According to r2SCAN+rVV10, ZnCu$_2$SiTe$_4$ (I$\bar{4}$) has a net magnetic moment μ of 0.00 μB per atom.

At the r2SCAN meta-GGA level, MoYIBr$_5$ (F222) shows a volumetric mass density of 3.24 g/cm^3, a decomposition energy ΔE$_d$ (compound minus competing phases) of 30 meV per atom and a cohesive energy (E$_{coh}$) of 3.59 eV atom⁻¹.

According to r2SCAN+rVV10, IrMgSr$_2$O$_6$ (I4/m) has a volumetric mass density of 6.67 g/cm^3, a decomposition energy ΔE$_d$ (compound minus competing phases) of -77 meV per atom and a cohesive energy (E$_{coh}$) of 5.42 eV atom⁻¹.

According to r2SCAN+rVV10, SnPbTl$_2$S$_4$ (I$\bar{4}$2m) has a net magnetic moment μ of 0.00 μB per atom.

At the r2SCAN meta-GGA level, LuSr$_2$SbO$_6$ (R$\bar{3}$) shows an average volume per atom of 13.8 Å³ per atom.

According to DFT (PBE), LuNa$_3$Br$_6$ (P2$_1$/c) has a formation enthalpy of -1.68 eV atom⁻¹.

At the r2SCAN meta-GGA level, Pd$_2$Si (Pnma) shows a computed band gap of 0.00 eV. In the lab, Pd2Si (P-62m) shows a band gap of 0 eV (a metal, no gap).

According to r2SCAN+U, MnLiCl$_3$ (R3c) has a volumetric mass density of 2.73 g/cm^3 and a decomposition energy ΔE$_d$ (compound minus competing phases) of 16 meV per atom.

At the DFT (PBE) level, GdRb$_6$CsO$_5$ (R3) shows a formation enthalpy of -1.41 eV atom⁻¹.

According to r2SCAN meta-GGA, Ti$_5$Ca$_2$O$_{12}$ (P$\bar{1}$) has a volumetric mass density of 3.54 g/cm^3 and a cohesive energy (E$_{coh}$) of 6.60 eV atom⁻¹.

According to DFT (PBE), Sr7Pt3 (P63mc) has a formation enthalpy of -0.61 eV atom⁻¹.

At the r2SCAN meta-GGA level, ZrCaO$_3$ (R$\bar{3}$) shows an incompressibility of 138 GPa. Experimentally, ZrCaO3 (GdFeO3-type perovskite, Pnma) has a bulk modulus of 154 GPa (isothermal, from high-pressure compression).

At the DFT (PBE) level, Sc3OsC4 (Immm) shows an average volume per atom of 11.6 Å³ per atom. As measured, it has a volume of 11.51 Å³/atom (293 K, diffraction).

According to PBEsol+DMFT at 600 K with a fixed double counting, L12 Co$_3$Ta (Pm$\bar{3}$m) (double counting: fixed, kelvin: 600) has a relative DMFT spectral weight of the magnetic ions at the poorer gap edge (taken as 0 for no gap or a gap set by a wide band) of 0.0 %.

At the r2SCAN meta-GGA level, Be$_2$Os$_3$Ta$_3$Si (P$\bar{6}$2m) shows a net magnetic moment μ of 0.00 μB per atom.

At the DFT (PBE) level, Mn2Fe2Co5Sn (R-3m) shows an average volume per atom of 12.4 Å³ per atom.

According to r2SCAN+U, Ti$_2$CoO$_4$ (C2/m) has a maximum local moment m$_{max}$ of 2.46 μ_B, a volume magnetization μ$_{0M}$ of 0.15 T and an energy of the lowest non-ferromagnetic order relative to the ferromagnetic state of -47 meV per magnetic atom.

According to r2SCAN meta-GGA, LiMoB4 (P6/mmm) has a computed band gap of 0.00 eV.

According to r2SCAN+U, MoCrSr$_2$O$_6$ (C2/m) has a formation enthalpy of -2.73 eV atom⁻¹.

At the r2SCAN+D3 level, MgF$_2$·5H$_2$O (P$\bar{1}$) shows a formation enthalpy of -1.50 eV atom⁻¹.

According to r2SCAN meta-GGA, IrCoSr$_2$O$_6$ (Fm$\bar{3}$m) has an average volume per atom of 12.1 Å³ per atom.

At the r2SCAN meta-GGA level, Mg7Ag13 (P2/m) shows an average volume per atom of 17.9 Å³ per atom.

According to r2SCAN meta-GGA, Co$_2$Ta$_4$N (Fd$\bar{3}$m) has a maximum local moment m$_{max}$ of 1.34 μ_B, a volume magnetization μ$_{0M}$ of 0.36 T, an absolute spin polarisation at the Fermi level of 59 % and an energy of the lowest non-ferromagnetic order relative to the ferromagnetic state of 35 meV per magnetic atom.

At the r2SCAN+rVV10 level, HfBrCl (P2$_1$/m) shows a volumetric mass density of 6.96 g/cm^3, a decomposition energy ΔE$_d$ (compound minus competing phases) of 87 meV per atom and a cohesive energy (E$_{coh}$) of 4.71 eV atom⁻¹.

According to r2SCAN+U+rVV10, FeCsI$_4$ (I4$_1$/a) has a maximum local moment m$_{max}$ of 3.85 μ_B, a volume magnetization μ$_{0M}$ of 0.00 T and an energy of the lowest non-ferromagnetic order relative to the ferromagnetic state of -5 meV per magnetic atom.

According to r2SCAN meta-GGA, tetragonal BaC2 (I4/mmm) has a formation enthalpy of -0.09 eV atom⁻¹. In experiments on it, the formation enthalpy is -17.7 kcal/mol (298 K).

At the HSE06 hybrid DFT level, Sc$_2$TlF$_7$ (C2/m) shows a computed smallest valence-to-conduction band separation at the same k-point of 6.09 eV.

At the PBE0 level, calcite-type BaCO$_3$ shows a computed band gap of 6.75 eV.

At the DFT-LDA level, TlPb$_2$CmTe$_4$ (I4/mmm) (compare: mixture) shows a LDA equilibrium volume of 32.22 Å³ per atom, an E$_f$ (LDA) of -0.581 eV atom⁻¹ and a maximum atomic moment m$_{max}$ within the LDA of 6.64 μ_B.

According to r2SCAN meta-GGA, PtCuRb$_2$O$_4$ (Cmmm) has a maximum local moment m$_{max}$ of 0.50 μ_B, a volume magnetization μ$_{0M}$ of 0.00 T and an energy of the lowest non-ferromagnetic order relative to the ferromagnetic state of -68 meV per magnetic atom.

At the r2SCAN meta-GGA level, Pd$_3$Li$_2$As$_2$O$_{12}$ (P2/m) shows a net magnetic moment μ of 0.00 μB per atom.

According to r2SCAN meta-GGA, ZrNaS$_2$ (R$\bar{3}$m) has a computed band gap of 0.00 eV.